First-principles data

ZnCdSeTe in Pmm2, No. 25, (001)-plane biaxial strain: +2% | DFT-r2SCAN | volume: 29.0 Å³/atom
In4NP2As in R3m, No. 160, at 6 GPa | PET-MAD-S 1.6 (machine-learned potential) | volume: 22.0 Å³/atom
BiTaO4 in I41/a | HISS+SOC | volume: 13.1 Å³/atom [experiment: BiTaO4 (Pnna): volume = 13.72 Å³/atom (diffraction)]
Sn2In2Mg4CaSr in Amm2, No. 38 | DFT-r2SCAN | volume: 27.3 Å³/atom